Simulation summary

Within GLLB-SC, calcium orthostannate [Pbam] (+3.6% shear, axes [100] and [010]) is found to have a theoretical band gap of 5.6 eV. When unstrained Ca2SnO4 (Pbam) is measured, the band gap is 5.05 eV.

calcite-type gallium borate was studied in LDA, where its theoretical band gap equals 4.1 eV.

Cd1 Mn1 O3 [I4/mcm] was studied in r2SCAN, where its theoretical band gap equals 0.7 eV.

Within GW (G0W0@PBEsol), Mg1 S4 Y2 [P$\bar{6}$m2] (at the lattice parameters of MgY$_2$Se$_4$) is found to have a theoretical band gap of 3.4 eV. As measured, unstrained Mg1 S4 Y2 (phase not stated) has a band gap of 2.38 eV (monoclinic).

Within PBE, Sc2Y3GaN6 [P4mm] (on the lattice of Sc2In3GaN6) (remark: doubtful: the gap is so narrow that the bands may be crossed or inverted) is found to have a theoretical band gap of 0.1 eV.

sulfur [P3$_1$21] was studied in LDA, where its theoretical band gap equals 1.4 eV. When S (native sulfur, Fddd) is measured, the band gap is 2.6 eV (approximate).

tantalum diselenide [P6$_3$/mmc] was studied in vdW-DF-cx, where its theoretical band gap equals 0.0 eV. In experiments on it, the band gap is 0 eV (a metal, no gap).

Within HSE06@PBE, Be2 Cd1 Hg1 S4 [P3m1] is found to have a theoretical band gap of 1.9 eV.

Within PBE+D3(BJ), K8 S3 Se1 [Pm$\bar{3}$m] is found to have a theoretical band gap of 2.4 eV.

Al1 N4 Sc2 Y1 [P1] was studied in PBE0, where its theoretical band gap equals 2.3 eV.

CdSnTe2 [P4mm] was studied in HSE06, where its theoretical band gap equals 0.0 eV.

Within PBE, Si2 V1 W1 [Pmm2] (biaxially strained by +3.6% in the (010) plane, cell otherwise fixed) is found to have a theoretical band gap of 0.0 eV.